First-principles data

Formula	Symmetry	Case	Method	Remark	Result	measured
gamma-trigermanium tetranitride	Fd-3m	-2% axial strain in the [001] direction	WC	-	calculated min. direct gap 1.918 eV	-
In2AlN3	P-3m1	+2.4% isotropic strain within the (0001) plane	HSE06	-	calculated min. direct gap 2.074 eV	-
Sc2SiGeO7	Cm	-	AK13	-	calculated min. direct gap 5.141 eV	-
SrLa2SnO6	R3	at the lattice parameters of CaLa2SnO6	HSE06	-	calculated min. direct gap 5.990 eV	-
B4P2AsSb	R3m	-	N12-SX	-	calculated min. direct gap 2.419 eV	-
Be3HgTe4	P-43m	-1.5% isotropic strain within the (110) plane	HSE06	-	calculated min. direct gap 1.673 eV	-
Au2SnSSe2	Cmc21	-	r2SCAN0	-	calculated min. direct gap 2.845 eV	-
MgP4	P21/c	-	M06-HF	-	calculated min. direct gap 5.296 eV	-
CuScS2	I-42d	shear strain of +3.38% between the [001] and [110] directions	r2SCAN+D3(BJ)-ATM	-	calculated min. direct gap 1.505 eV	unstrained CuScS2 (P3m1): smallest direct gap = 2.3 eV (optical absorption)
YScAlN3	P3m1	-1% axial strain in the [0001] direction	HSE06	-	calculated min. direct gap 2.539 eV	-
BaTe3 (barium tritelluride)	P-421m	-	PBEsol+D3	doubtful: the result may owe much to the strain of another method's geometry	calculated min. direct gap 0.784 eV	-
HfSi3C4	P-4m2	at the lattice parameters of TiSi3C4	GW (G0W0 from PBE)	-	calculated min. direct gap 1.403 eV	-
SrPtTeO6	P312	-4.5% biaxial strain in the (0001) plane	PBEsol	-	calculated min. direct gap 2.842 eV	-
wurtzite magnesium telluride	-	shear strain of +3% between the [11-20] and [1-100] directions	HSE06	-	calculated min. direct gap 3.231 eV	unstrained MgTe (β, wurtzite, P63mc): band gap = 3.49 eV (direct)
Ga2AlSb3	I-4m2	+1.2% axial strain in the [100] direction	HSE06	-	calculated min. direct gap 0.983 eV	-
LiLa2AuO2Se2	P-4m2	+1.6% isotropic strain within the (001) plane	TM	-	calculated min. direct gap 1.398 eV	-
BaCa3Te4	Cmmm	-	DSH	-	calculated min. direct gap 2.733 eV	-
LaInSeS	Pm	-	HSE06	-	calculated min. direct gap 1.440 eV	-
GeSi2	P-3m1	+1.5% biaxial strain in the (0001) plane	HSE06	-	calculated min. direct gap 1.550 eV	-
GaAl2P2As	P3m1	+1% uniaxial strain along [11-20]	ωB97X	-	calculated min. direct gap 6.992 eV	-
hexagonal GeSb4Te7	P-3m1	+2.4% uniaxial strain along [1-100]	SOGGA	doubtful: the gap is so narrow that the bands may be crossed or inverted	calculated min. direct gap 0.090 eV	-
CdIn4P4Se	R3m	shear strain of +2.4% between the [1-100] and [11-20] directions	GW (G0W0 from r2SCAN)	-	calculated min. direct gap 1.150 eV	-
LiGaSSe	R3m	-	HSE06+D3(BJ)	-	calculated min. direct gap 1.028 eV	-
HgCd3S2Se2	Pmm2	at the lattice parameters of HgMg3S2Se2	HSE06	-	calculated min. direct gap 1.397 eV	-
HfSn2Se6	C2/m	-	PBEsol	doubtful: the gap is so narrow that the bands may be crossed or inverted	calculated min. direct gap 0.291 eV	-
BaPbF6 (barium hexafluoroplumbate(IV))	R-3	shear strain of +4.5% between the [1-100] and [0001] directions	LAK	-	calculated min. direct gap 3.976 eV	-
In4AlSb5	R3m	-	r²SCAN	-	calculated min. direct gap 0.319 eV	-
Rb2NaRhF6	Fm-3m	-	B1WC	-	calculated min. direct gap 4.117 eV	-
Cu2In2SeSTe2	C2	-	HSE06	-	calculated min. direct gap 0.891 eV; orientationally averaged effective hole mass (harmonic average) 0.275 m_e	-
Ti2Pd2GeSi	R3m	+2.4% isotropic strain within the (0001) plane	HSEsol	-	calculated min. direct gap 1.544 eV	-
KBr2	C2/m	+4.5% isotropic strain within the (100) plane	HSE06	-	calculated min. direct gap 3.413 eV; E_strained − E_unstrained 5.940 meV atom⁻¹; direction-averaged in-plane stress σip (positive for tension) 0.544 GPa	-
Ga4AlAs3Sb2	R3m	-	HISS	-	calculated min. direct gap 0.791 eV	-